Computed values

r2SCAN+rVV10 predicts that CaCoOSe (P6₃mc) has a site magnetic moment (max.) of 2.13 Bohr magnetons, a volume magnetization μ_0M of 0.00 T and a min(E_non-FM) − E_FM of -55 meV per magnetic atom. r2SCAN+U gives Ca₈Fe₆O₄₈Si₁₆SnZn (C2) (remark: the magnetic order is undecided) a site magnetic moment (max.) of 3.51 Bohr magnetons, a volume magnetization μ_0M of 0.10 T and a min(E_non-FM) − E_FM of -1 meV per magnetic atom. r2SCAN+rVV10 gives Cu₆Se₈VW (F-43m) a site magnetic moment (max.) of 0.95 Bohr magnetons, a volume magnetization μ_0M of 0.03 T and a min(E_non-FM) − E_FM of 8 meV per magnetic atom. r²SCAN gives Ti6Fe7Al17 (Fm-3m) a site magnetic moment (max.) of 2.19 Bohr magnetons, a volume magnetization μ_0M of 0.05 T, a spin polarization ratio at the Fermi energy (absolute value) of 24 % and a min(E_non-FM) − E_FM of -110.1 meV per magnetic atom. r²SCAN predicts that N₂Ti₃ (P-3m1) (remark: the magnetic order is undecided) has a site magnetic moment (max.) of 0.17 Bohr magnetons, a volume magnetization μ_0M of 0.12 T and a spin polarization ratio at the Fermi energy (absolute value) of 2 %. r²SCAN gives Al₃CoY₃ (Imm2) a site magnetic moment (max.) of 1.51 Bohr magnetons, a volume magnetization μ_0M of 0.05 T, a spin polarization ratio at the Fermi energy (absolute value) of 9 % and a min(E_non-FM) − E_FM of 18 meV per magnetic atom. r2SCAN+U+rVV10 gives CrP3O9 (Cc) (remark: the magnetic order is undecided) a site magnetic moment (max.) of 2.42 Bohr magnetons, a volume magnetization μ_0M of 0.23 T and a min(E_non-FM) − E_FM of -1 meV per magnetic atom. PBE0 predicts that Ca12RuV7O32 (P1) (remark: the magnetic order is undecided) has a site magnetic moment (max.) of 0.49 Bohr magnetons and a volume magnetization μ_0M of 0.02 T. r²SCAN predicts that BrGdTe (Pmmn) has a site magnetic moment (max.) of 6.99 Bohr magnetons, a volume magnetization μ_0M of 0.00 T and a min(E_non-FM) − E_FM of -4 meV per magnetic atom. HSE06 predicts that Ga₂O₄V (Imma) has a site magnetic moment (max.) of 2.16 Bohr magnetons and a volume magnetization μ_0M of 0.00 T. r²SCAN gives Y16Bi15VO48 (P1) (remark: the magnetic order is undecided) a site magnetic moment (max.) of 1.43 Bohr magnetons, a volume magnetization μ_0M of 0.02 T and a min(E_non-FM) − E_FM of 0.0 meV per magnetic atom. r²SCAN predicts that AuFePd₆ (P4/mmm) has a site magnetic moment (max.) of 3.56 Bohr magnetons, a volume magnetization μ_0M of 0.52 T, a spin polarization ratio at the Fermi energy (absolute value) of 58 % and a min(E_non-FM) − E_FM of 25 meV per magnetic atom. r2SCAN+U predicts that Cr₃Li₂O₈Sb (P6₃mc) has a site magnetic moment (max.) of 2.40 Bohr magnetons, a volume magnetization μ_0M of 0.00 T and a min(E_non-FM) − E_FM of -22 meV per magnetic atom. r2SCAN+U gives LuO₄W (P2/c) a site magnetic moment (max.) of 0.40 Bohr magnetons, a volume magnetization μ_0M of 0.00 T and a min(E_non-FM) − E_FM of -2 meV per magnetic atom. r2SCAN+U gives C₂FeMgO₆ (R-3) (remark: the magnetic order is undecided) a site magnetic moment (max.) of 3.51 Bohr magnetons, a volume magnetization μ_0M of 0.00 T and a min(E_non-FM) − E_FM of 0.0 meV per magnetic atom. r²SCAN gives double perovskite GdO₆RuSr₂ a site magnetic moment (max.) of 6.82 Bohr magnetons, a volume magnetization μ_0M of 0.00 T and a min(E_non-FM) − E_FM of -35 meV per magnetic atom. r2SCAN+U gives Mn15SnO4F24 (Cm) (remark: the magnetic order is undecided) a site magnetic moment (max.) of 4.21 Bohr magnetons, a volume magnetization μ_0M of 0.11 T and a min(E_non-FM) − E_FM of -21 meV per magnetic atom. r2SCAN+D4 predicts that HfTa₂Te₆ (C2/m) (remark: the magnetic order is undecided) has a site magnetic moment (max.) of 0.21 Bohr magnetons, a volume magnetization μ_0M of 0.03 T, a spin polarization ratio at the Fermi energy (absolute value) of 2 % and a min(E_non-FM) − E_FM of 0.0 meV per magnetic atom. r²SCAN predicts that BeCaGd₂O₅ (Pna2₁) (remark: the magnetic order is undecided) has a site magnetic moment (max.) of 6.89 Bohr magnetons, a volume magnetization μ_0M of 0.00 T and a min(E_non-FM) − E_FM of -2 meV per magnetic atom. HSE06 gives La24GaTi7O48 (Cm) (remark: the magnetic order is undecided) a site magnetic moment (max.) of 0.62 Bohr magnetons and a volume magnetization μ_0M of 0.01 T. r2SCAN+rVV10 predicts that CeScSb (I4/mmm) has a site magnetic moment (max.) of 1.39 Bohr magnetons, a volume magnetization μ_0M of 0.40 T, a spin polarization ratio at the Fermi energy (absolute value) of 59 % and a min(E_non-FM) − E_FM of 37 meV per magnetic atom. revTPSS predicts that B₂Fe₅Si (I4/mcm) has a site magnetic moment (max.) of 2.09 Bohr magnetons, a volume magnetization μ_0M of 1.38 T, a spin polarization ratio at the Fermi energy (absolute value) of 34 % and a min(E_non-FM) − E_FM of 24 meV per magnetic atom. As measured, B2Fe5Si (I4/mcm) has a saturation moment per atom of 1.133 μB (tetragonal Cr5B3 type, ceramic, 5 K, SQUID magnetometry). r²SCAN predicts that TbNi4Cd (F-43m) (remark: 4f moments left out; the magnetic order is undecided) has a site magnetic moment (max.) of 0.21 Bohr magnetons, a volume magnetization μ_0M of 0.09 T, a spin polarization ratio at the Fermi energy (absolute value) of 32 % and a min(E_non-FM) − E_FM of 2 meV per magnetic atom. r²SCAN predicts that ZrTi3Ge2 (I4mm) has a site magnetic moment (max.) of 0.72 Bohr magnetons, a volume magnetization μ_0M of 0.00 T, a spin polarization ratio at the Fermi energy (absolute value) of 0.00 % and a min(E_non-FM) − E_FM of -10 meV per magnetic atom. r²SCAN predicts that BaO₈Ru₂ (C2/m) (remark: the magnetic order is undecided) has a site magnetic moment (max.) of 0.39 Bohr magnetons, a volume magnetization μ_0M of 0.13 T, a spin polarization ratio at the Fermi energy (absolute value) of 100 % and a min(E_non-FM) − E_FM of 4 meV per magnetic atom. r²SCAN predicts that Hf2NbMn8Al (P3m1) has a site magnetic moment (max.) of 3.84 Bohr magnetons, a volume magnetization μ_0M of 0.33 T and a spin polarization ratio at the Fermi energy (absolute value) of 2 %. r²SCAN predicts that Al₈O₂₈PdSi₇ (P1) has a site magnetic moment (max.) of 1.50 Bohr magnetons and a volume magnetization μ_0M of 0.10 T. r²SCAN predicts that L12 trinickel aluminide has a site magnetic moment (max.) of 0.37 Bohr magnetons, a volume magnetization μ_0M of 0.24 T, a spin polarization ratio at the Fermi energy (absolute value) of 60 % and a min(E_non-FM) − E_FM of 28 meV per magnetic atom. In experiments on it, the ordered moment is 0.075 μB (cubic Cu3Au type (L1_2), for Ni, magnetisation) and the saturation moment per atom is 0.0563 μB (magnetization measurement). r²SCAN predicts that Sc5As2Se2 (Cmce) has a site magnetic moment (max.) of 0.33 Bohr magnetons, a volume magnetization μ_0M of 0.00 T, a spin polarization ratio at the Fermi energy (absolute value) of 0.00 % and a min(E_non-FM) − E_FM of -7 meV per magnetic atom. r²SCAN gives Bi₂CoTb₆ (P-62m) (remark: 4f moments left out) a site magnetic moment (max.) of 1.21 Bohr magnetons, a volume magnetization μ_0M of 0.15 T, a spin polarization ratio at the Fermi energy (absolute value) of 10 % and a min(E_non-FM) − E_FM of 25 meV per magnetic atom. r²SCAN gives Ge₂MnNi₃ (P6₃/mmc) a site magnetic moment (max.) of 3.86 Bohr magnetons, a volume magnetization μ_0M of 0.00 T, a spin polarization ratio at the Fermi energy (absolute value) of 0.00 % and a min(E_non-FM) − E_FM of -15 meV per magnetic atom. r2SCAN+rVV10 predicts that CrNiTe₄ (C2/m) has a site magnetic moment (max.) of 2.94 Bohr magnetons, a volume magnetization μ_0M of 0.00 T, a spin polarization ratio at the Fermi energy (absolute value) of 0.00 % and a min(E_non-FM) − E_FM of -31 meV per magnetic atom.